First-principles data

We ran TM on NbPt3 (space group Pm-3m, cubic) and found that its formation energy is -0.51 eV per atom.

We ran GAM on PdPt6Sn4 (space group P3m1, trigonal) (remark: doubtful: it includes the strain energy of another functional's geometry) and found that its formation energy is -0.45 eV per atom.

We ran DFT-r2SCAN on GeHfO4 (space group Amm2, orthorhombic) and found that its formation energy is -2.66 eV per atom.

When TiTaGe (space group I4/mmm) is calculated with DFT-r2SCAN, the formation energy is -0.52 eV per atom.

When InGa2Al3As6 (space group P3m1, trigonal) is calculated with optB86b-vdW (remark: doubtful: it includes the strain energy of another functional's geometry), the formation energy is -0.35 eV per atom.

We ran DFT-r2SCAN on V6Cr5Zn (space group Immm, orthorhombic) and found that its formation energy is 0.06 eV per atom.

When Sc5GeS4 (space group I4/m, tetragonal) is calculated with SevenNet-l3i5 (machine-learned potential), the formation energy is -1.73 eV per atom.

When ZrTi5O8 (space group Cmmm, orthorhombic) is calculated with MACE-MPA-0 (machine-learned potential), the formation energy is -2.87 eV per atom.

We ran DFT-PBEsol on MnNi5Ga2 (space group I4/mmm) (remark: not the ground state) and found that its formation energy is -0.23 eV per atom.

When GdLi2Au3 (space group P4/mmm) is calculated with SevenNet-l3i5 (machine-learned potential), the formation energy is -0.64 eV per atom.

We ran vdW-DF-cx on SrAu3Ni2 (space group P6/mmm) and found that its formation energy is -0.24 eV per atom.

We ran DFT-r2SCAN on WCrSi3C5 (space group P3m1, trigonal) and found that its formation energy is 0.09 eV per atom.

When AlSe (space group I4/mmm, tetragonal) is calculated with PET-OMat-S (machine-learned potential), the formation energy is -0.54 eV per atom.

We ran PBEsol+SOC on NbMo (space group Pm-3m) (remark: doubtful: it includes the strain energy of another functional's geometry) and found that its formation energy is -0.13 eV per atom.

We ran DFT (LDA) on TiMnRhGe (space group F-43m, cubic) and found that its formation energy is -0.64 eV per atom.

When MgPb5Se2Te4 (space group P3m1, trigonal) is calculated with PET-OMat-S (machine-learned potential), the formation energy is -0.43 eV per atom.

When Cu2In3Bi (space group Fmm2, orthorhombic) is calculated with DFT-PBEsol, the formation energy is 0.03 eV per atom.

We ran SCAN on Cu2GeS3 (space group Cm, monoclinic) (ordered, space group Cm) (remark: doubtful: it includes the strain energy of another functional's geometry) and found that its formation energy is -0.34 eV per atom. When Cu2GeS3 (Cc) is measured, the formation enthalpy is -0.369 eV per atom (by electromotive force measurements).

We ran HSE06+D3(BJ) on Li2TeCl6 (space group P-31m, trigonal) (P-31m chemical order, 33% hetero-pairs) (remark: doubtful: it includes the strain energy of another functional's geometry) and found that its formation energy is -0.85 eV per atom.

We ran rVV10 on C10H10AuN2S8 (space group P-1) and found that its formation energy is -0.04 eV per atom.

We ran MACE-MPA-0 (machine-learned potential) on PtIrCu2Al6 (space group P3m1, trigonal) and found that its formation energy is -0.59 eV per atom.

We ran rev-vdW-DF2 on SnSe2 (space group R-3m) and found that its formation energy is -0.33 eV per atom. Measurements on SnSe2 (P-3m1) find a formation enthalpy of -124.7 kJ/mol (298 K).

We ran MACE-MPA-0 (machine-learned potential) on Mo2Ir (space group Cmcm) and found that its formation energy is -0.07 eV per atom.

We ran DFT-PBEsol on YLuTi2O6 (space group P-3m1, trigonal) and found that its formation energy is -3.30 eV per atom.

When Cu2CdO4 (space group I41/a) is calculated with DFT-r2SCAN, the formation energy is -0.88 eV per atom.

We ran TPSS on Ga2AlNP2 (space group P3m1, trigonal) (remark: doubtful: it includes the strain energy of another functional's geometry) and found that its formation energy is -0.33 eV per atom.

We ran DFT-PBEsol on ZrWCr4 (space group Pmma, orthorhombic) and found that its formation energy is 0.03 eV per atom.

When Mg3W2N6 (space group I4/mmm, tetragonal) is calculated with PET-MAD-S 1.6 (machine-learned potential), the formation energy is -0.66 eV per atom.

We ran SCAN+rVV10 on cubic PbZrO3 (space group Pm-3m, cubic) and found that its formation energy is -2.73 eV per atom.

We ran AM05 on Rh7Sn3 (space group C2/m) (remark: doubtful: it includes the strain energy of another functional's geometry) and found that its formation energy is -0.33 eV per atom.

When Ga5AlP4As2 (space group Cm, monoclinic) is calculated with DFT-PBEsol, the formation energy is -0.39 eV per atom.

We ran DFT-HSE06 on Sr3SnTe4 (space group Pmm2) and found that its formation energy is -1.51 eV per atom.